compound  space group  case  functional  result  observed
Al₃CuZr₃Ge₂  #189  Ga incorporated on the Ge sublattice, 1 out of 6  r2SCAN  a 6.801 angstrom; c-axis lattice parameter 3.832 angstrom; mean dopant–neighbour distance over the 9 closest atoms 2.768 angstrom; per-atom volume change ΔV/V0 0.138 %  -
Cu₂AgMg  #119  -  r2SCAN  a 3.860 angstrom; c-axis lattice parameter 7.769 angstrom  -
TlHClBr  Cm  -  HSE06  a 8.902 angstrom; b-axis length 5.152 angstrom; c-axis lattice parameter 7.353 angstrom  -
ordered GaAs₀.₆Sb₀.₄  #8  -  r2SCAN  a 7.155 angstrom; b-axis length 20.73 angstrom; c-axis lattice parameter 4.139 angstrom  -
wurtzite-stannite Cu2ZnGeS4  Pmn21  Co substituting for Cu, 12.5% Co  HSE06  a 7.453 angstrom; b-axis length 6.555 angstrom; c-axis lattice parameter 6.206 angstrom; mean dopant–neighbour distance over the 4 closest atoms 2.320 angstrom; per-atom volume change ΔV/V0 0.093 %  -
LaCaSe₂  #123  K incorporated on the La sublattice, x_K = 6.25%  r2SCAN  a 4.272 angstrom; c-axis lattice parameter 6.054 angstrom; mean dopant–neighbour distance over the 6 closest atoms 3.083 angstrom; per-atom volume change ΔV/V0 0.495 %  -
sodium peroxide  #64  -  HSE06  a 5.985 angstrom; b-axis length 6.140 angstrom; c-axis lattice parameter 5.632 angstrom; density 2.503 g/cc; ⟨dNN⟩ 1.915 angstrom; shortest interatomic contact 1.491 angstrom  NaO (hexagonal, P-62m): density 2.6 g/cm³
Pb₆Se₅Te  #12  -  r2SCAN  a 7.641 angstrom; b-axis length 13.25 angstrom; c-axis lattice parameter 7.643 angstrom  -
cinnabar-phase cadmium telluride  -  Au incorporated on the Cd sublattice, 1 out of 12  r2SCAN  a 4.559 angstrom; c-axis lattice parameter 10.36 angstrom; mean dopant–neighbour distance over the 4 closest atoms 2.907 angstrom; per-atom volume change ΔV/V0 -1.508 %  -
AlInMgTe₄  #82  -  r2SCAN  a 6.237 angstrom; c-axis lattice parameter 12.34 angstrom  -
ordered Hf₀.₅Zr₀.₅Zn  #123  -  r2SCAN  a 3.296 angstrom; c-axis lattice parameter 6.622 angstrom  -
rocksalt hafnium carbide  #225  Ga incorporated on the Hf sublattice, 1 out of 16  r2SCAN  a 4.633 angstrom; mean dopant–neighbour distance over the 6 closest atoms 2.336 angstrom; per-atom volume change ΔV/V0 -0.498 %  -
TaMoN  P4/nmm  In substituting for Mo, 1 in 8  r2SCAN  a 3.066 angstrom; c-axis lattice parameter 7.997 angstrom; average nearest-neighbor distance at the doped site 2.467 angstrom; per-atom volume change ΔV/V0 1.574 %  -
RhSn2  I4/mcm  -  r2SCAN  a 6.429 angstrom; c-axis lattice parameter 5.724 angstrom; density 9.554 g/cc; ⟨dNN⟩ 2.801 angstrom; shortest interatomic contact 2.801 angstrom  a = 6.41, c = 5.65 Å (CuAl2 type (C16)); RhSn2 (CoGe2 type): density 9.39 g/cm³ (low-temperature form)
Zr3Ta3Al2C4  P3m1  Sn substituting for Al (next to 6 Al, 3 Ta and 3 Zr), 1 in 6  r2SCAN  a 3.214 angstrom; c-axis lattice parameter 19.43 angstrom; mean dopant–neighbour distance over the 12 closest atoms 3.102 angstrom; per-atom volume change ΔV/V0 0.550 %  -
PNO  #9  -  HSE06  a 6.614 angstrom; b-axis length 6.624 angstrom; c-axis lattice parameter 4.638 angstrom; conventional unit cell angle β 131.1 °  -
TiTa2Ru5Al2  P4/mmm  Fe substituting for Ru (next to 8 Al), 4% Fe  r2SCAN  a 3.085 angstrom; c-axis lattice parameter 15.23 angstrom; mean dopant–neighbour distance over the 8 closest atoms 2.545 angstrom; per-atom volume change ΔV/V0 -0.479 %  -
Al₃Cu₂  #164  Sc incorporated on the Al sublattice (6-fold site), 1 out of 27  r2SCAN  a 4.138 angstrom; c-axis lattice parameter 4.977 angstrom; mean dopant–neighbour distance over the 6 closest atoms 2.612 angstrom; per-atom volume change ΔV/V0 1.419 %  -
LiRu₂Nb  #225  -  r2SCAN  a 6.079 angstrom; density 8.928 g/cc; ⟨dNN⟩ 2.632 angstrom; mean Li–neighbor distance (8 nearest neighbors) 2.632 angstrom  -
Zr₃O  -  (10-10)-oriented film, slab thickness of about 8 Å  PBEsol  a 5.592 angstrom; b-axis length 15.45 angstrom; ⟨dNN⟩ 2.187 angstrom; vertical distance between the top and bottom atoms 6.315 angstrom  -
CsB2TaO6  Pmn21  P substituting for O (site 1 of 4), 1 in 24  HSE06  a 7.447 angstrom; b-axis length 4.385 angstrom; c-axis lattice parameter 9.778 angstrom; mean dopant–neighbour distance over the 2 closest atoms 2.530 angstrom; per-atom volume change ΔV/V0 8.958 %  -
delafossite CoPdO₂  #166  -  r2SCAN  a 2.826 angstrom; c-axis lattice parameter 17.75 angstrom  a = 2.831, c = 17.746 Å (delafossite 3R, hexagonal setting, powder X-ray diffraction)
LaNiBi  P63/mmc  Cd substituting for Bi, 1 in 12  r2SCAN  a 4.524 angstrom; c-axis lattice parameter 16.89 angstrom; mean dopant–neighbour distance over the 3 closest atoms 2.569 angstrom; per-atom volume change ΔV/V0 -0.476 %  -
GaLaSe₂  #6  Te incorporated on the Se sublattice (next to 1 Ga), x_Te = 8.33%  HSE06  a 4.238 angstrom; b-axis length 4.292 angstrom; c-axis lattice parameter 5.904 angstrom; average nearest-neighbor distance at the doped site 2.633 angstrom; per-atom volume change ΔV/V0 1.899 %  -